Simulation summary

## LaAlHfO5 (space group C2/c)
MACE-MPA-0 (machine-learned potential) results
remark: without LO-TO splitting
top optical phonon: 748 cm-1

## WAs (space group Cmcm), +1.5% biaxial strain parallel to (001)
SCAN results
density of states within about 0.4 eV of the Fermi level: 0.516 states/eV per atom

## calcium thioaluminate (space group I422), uniaxial strain ε = +1.6% along [100]
DFT (PBEsol) results
remark: without LO-TO splitting
top optical phonon: 507 cm-1

## delta′-Ti2N (space group I41/amd), +0.75% biaxial strain in the (110) plane
DFT (LDA) results
density of states within about 0.2 eV of the Fermi level: 0.425 states/eV per atom

## Ga2Al2NP3 (space group P3m1)
hybrid DFT (HSE06) results
calculated band gap: 0.90 eV

## Cu4Si2SeSTe4 (space group Cm)
PET-OMAD-S (machine-learned potential) results
energy of formation: -0.10 eV/atom

## BaPbTe2 (space group P4/mmm)
hybrid DFT (HSE06) results
mean electron mass: 0.16 m_e

## TiV2CrC4 (space group R3m)
DFT (r2SCAN) results
lattice constant a: 2.945 Å
lattice constant c: 28.92 Å
density: 5.728 g/cm³
mean distance to the nearest neighbour: 2.071 Å
shortest distance from Ti to its first shell of neighbours: 2.125 Å
longest distance from Ti to its first shell of neighbours: 2.132 Å

## SnGe2C4Si (space group Ama2)
DFT (r2SCAN) results
volume: 12.5 Å³/atom

## Ag2SiSeTe2 (space group Cmc21), (100) in-plane biaxial strain of +1.6%, no out-of-plane cell relaxation
hybrid DFT (HSE06) results
calculated smallest direct gap: 1.319 eV

## ZrAu3 (space group Pmmn), -1.5% biaxial strain parallel to (010)
DFT (PBEsol) results
density of states within about 0.2 eV of the Fermi level: 0.476 states/eV per atom
energy relative to the unstrained cell: 5.206 meV/atom
mean in-plane stress, positive in tension: -2.995 GPa

## KInAs (space group C2/m)
hybrid DFT (HSE06) results
remark: doubtful
mean electron mass: 0.19 m_e

## SrAl2O4 (space group P21), -0.5% biaxial strain in the (010) plane
DFT (PBEsol) results
volume: 13.6 Å³/atom
measured: unstrained SrAl2O4 (P21): volume = 13.71 Å³/atom (diffraction)

## TiS2, sheet
PET-OMat-S (machine-learned potential) results
remark: without LO-TO splitting
top optical phonon: 371 cm-1

## NiAgIr6 (space group P4/mmm)
hybrid DFT (HSE06) results
elastic constant C13: 232.2 GPa
elastic constant C33: 421.7 GPa
elastic constant C44: 144.2 GPa
largest spin moment on one atom: 1.214 μB
Poisson's ratio (Hill average): 0.318
longitudinal speed of sound in a polycrystal: 4.887 km/s

## Li2ZnSiS2Te2 (space group C2)
hybrid DFT (HSE06) results
calculated smallest direct gap: 2.708 eV
median energy of the optical transitions: 6.376 eV